Simulation summary

Compound  Space group  System  Theory  Remark  Result  experiment
PdHfGe  F4̄3m  -  PET-OMat-S (machine-learned potential)  -  polycrystalline longitudinal sound velocity 4.421 km/s; transverse wave speed cT in a polycrystalline solid 2.284 km/s; Debye temperature (elastic) 283.9 K  -
rock-salt zirconium monocarbide  Fm3̄m  under biaxial strain of -3% in the (110) plane  r²SCAN  -  minimum optical phonon frequency ω_min at the Γ point (imaginary modes negative) 393.3 cm-1  -
LuTiSbO6  P312  -  PBEsol  -  compression modulus 163 GPa  -
GaMg₃C  Pm3̄m  -  PBEsol  -  ΔEf 0.14 eV/atom  -
CuNbO3  C2/m  -1% biaxial strain in the (001) plane  r²SCAN  -  strain energy per atom 0.896 meV per atom; average in-plane stress (tensile positive) -1.073 GPa  -
Rb₂SeI₄  I4/mmm  -  HSE06  -  compression modulus 7 GPa  -
HgVBr₄  C2/m  -  LDA  not the ground state  electronic DOS in a window of about ±0.2 eV centered on the Fermi energy 0.624 states/eV per atom; spin polarization ratio near the Fermi energy 81.18 %; maximum local spin moment 2.446 Bohr magnetons  -
Ca4SrO5  I4/m  -  rigid-ion Morse (force field)  -  minimum optical phonon frequency ω_min at the Γ point (imaginary modes negative) 146.9 cm-1  -
MgCd2Zn4O7  R3m  -  SOGGA  doubtful: it includes the strain energy of another functional's geometry  ΔEf -1.42 eV/atom  -
Ba₄N₂HBr  R3̄m  under biaxial strain of +1.5% in the (0001) plane, other dimensions fixed  r²SCAN  -  ε(0) 67.0  -
WY₆O₁₂  R3̄  uniaxially strained by +2.4% along [0001], zero transverse strain  HSE06  -  theoretical minimum vertical band gap 4.811 eV; strain energy per atom 6.067 meV per atom; uniaxial normal stress (compression negative) 5.774 GPa  -
Ag2InGaTe4  I-4  at 4 GPa  r2SCANh  -  theoretical minimum vertical band gap 1.443 eV  AgGa0.5In0.5Te2 (alloy, I-42d): band gap 1.12 eV (film, 295 K, optical absorption edge)
Cu₂P  Fm3̄m  -  OFR2  -  volume 13.4 Å³/atom  -
PdNb₆Ta  Pm3̄  -  MACE-MPA-0 (machine-learned potential)  without LO-TO splitting  highest phonon wavenumber at q = 0 (without LO–TO splitting) 213 cm-1  -
Cd₂MgSTe₂  P3m1  -  PET-MAD-S 1.6 (machine-learned potential)  -  Hill shear modulus 15.25 GPa; VRH Young's modulus 40.81 GPa; elastic stiffness constant C11 64.40 GPa; elastic stiffness constant C12 29.91 GPa; elastic stiffness constant C13 28.30 GPa; elastic stiffness constant C33 76.17 GPa  -
Sc₅N₄  R3̄m  -  r2SCAN+D3(BJ)  without LO-TO splitting  highest phonon wavenumber at q = 0 (without LO–TO splitting) 616 cm-1  -
GaIn₄P₄As  Imm2  lattice parameters set to In₄GaP₄Sb values  r²SCAN  without LO-TO splitting  highest phonon wavenumber at q = 0 (without LO–TO splitting) 327 cm-1  -
ordered PbSe₀.₈Te₀.₂  Immm  -  PBEsol  -  ΔEf -0.50 eV/atom  -
Li2Mg2AsP  P-4m2  1 + 1 superlattice  LDA  -  Debye temperature (elastic) 507.0 K  -
Ga₂ZnIr₂Mg  P3̄m1  -  PET-MAD-S 1.6 (machine-learned potential)  -  elastic stiffness constant C44 53.07 GPa; VRH Poisson's ratio 0.337; polycrystalline longitudinal sound velocity 4.266 km/s; transverse wave speed cT in a polycrystalline solid 2.116 km/s; Debye temperature (elastic) 291.2 K  -
ScAlN2  R-3m  -  PET-OMAD-S (machine-learned potential)  -  volume 9.7 Å³/atom  -
Ag₃Rb₂FrSb₂  R3̄m  -  HSE06  -  minimum optical phonon frequency ω_min at the Γ point (imaginary modes negative) 33.26 cm-1  -
ZrHfY₄N₆  C2/m  under biaxial strain of -3.6% in the (001) plane, other dimensions fixed  r²SCAN  without LO-TO splitting  highest phonon wavenumber at q = 0 (without LO–TO splitting) 626 cm-1  -
NaRb₂P  P6₃/mmc  -  rSCAN  -  volume 33.8 Å³/atom  -